DFT results

[MACE-MPA-0 (machine-learned potential)] TiPt4Cu in F-43m: average volume per atom = 16.4 A^3/atom
[PBEsol] MoGa2 in P6222, +1.5% biaxial strain in the (0001) plane: average volume per atom = 17.9 A^3/atom
[PBEsol] Nb₃B₄ in Immm, No. 71, biaxially strained by +2.4% in the (010) plane: average volume per atom = 10.6 A^3/atom [experiment: unstrained Nb3B4 (Immm): volume = 10.97 Å³/atom (diffraction)]
[r²SCAN] ScTiRu in P-62m: average volume per atom = 17.8 A^3/atom
[PET-MAD-S 1.6 (machine-learned potential)] In₂B₂P₃As in P3m1, No. 156: average volume per atom = 17.3 A^3/atom
[r²SCAN] Y₂Pt₄In₃ in P3̄m1, No. 164: average volume per atom = 20.5 A^3/atom
[PET-OMat-S (machine-learned potential)] In₂Al₄N₃P₃ in P3m1, No. 156: average volume per atom = 17.1 A^3/atom
[r2SCAN+rVV10] Pt₂SSeTe₂ in R3m, No. 160: average volume per atom = 22.7 A^3/atom
[r²SCAN] CuGaSi₂O₆ in R3, No. 146, at 10 GPa: average volume per atom = 8.5 A^3/atom
[r²SCAN] InGa₂AlAs₄ in Pm, No. 6, +1.5% uniaxial strain parallel to [100]: average volume per atom = 24.3 A^3/atom
[PBEsol] Ta₃N₅ (tantalum(V) nitride) in Cmcm, No. 63, +3% uniaxial strain parallel to [001]: average volume per atom = 12.9 A^3/atom [experiment: unstrained Ta3N5 (Cmcm): volume = 12.82 Å³/atom (diffraction)]
[PBEsol] In₃Ag₂Co₂Sb₃ in P3m1, No. 156: average volume per atom = 20.7 A^3/atom